First-principles data

formula  space group  case  theory  remark  cell volume per atom [Å^3/atom]  lab value
SnGe₅  Imm2  biaxially strained by +1.5% in the (010) plane  HSEsol  -  25  -
Nb₅Ni  P4/mmm  -  r2SCAN meta-GGA  -  17  Nb5Ni (Fd-3m): volume 16.44 Å³/atom (diffraction)
chalcopyrite AgGaTe₂  -  -  SCAN+rVV10  -  30  volume 29.51 Å³/atom (diffraction)
AuBiS₂  R3̄m  -  HSE06 hybrid DFT  -  29  -
ordered In₀.₈Al₀.₂As  R3m  -  BLYP+D3  -  29  -
Mg₄MnSe₂Te₃  Imm2  -  r2SCAN meta-GGA  not the ground state  30  -
Ta2HfVN4  P4mm  -  MACE-MPA-0 (machine-learned potential)  -  11  -
Ca₂ScNbO₆  Fm3̄m  -  BEEF-vdW  -  13  -
Pd2PtSn  P4/mmm  -3% biaxial strain in the (001) plane  vdW-DF2  -  18  -
ordered AlSe₀.₅S₀.₅  R3m  -  r²SCAN+D3(BJ)  -  23  -
cubic perovskite CsHgF₃  -  -  PET-OMat-S (machine-learned potential)  -  20  volume 19.09 Å³/atom (diffraction)
In₇Sn₂  P3̄1m  biaxially strained by +1.6% in the (112̄0) plane  AM05  -  26  -
Zn₆TeS₄Se  Cm  -  Stillinger-Weber (force field)  -  22  -
InGeO3  P-31m  -  r²SCAN+D3(BJ)  -  14  -
Sr₂NiZnN  P4/mmm  -  HSE06 hybrid DFT  -  21  -
ZnGaSnBi₂Sb  Imm2  -  r2SCAN meta-GGA  -  33  -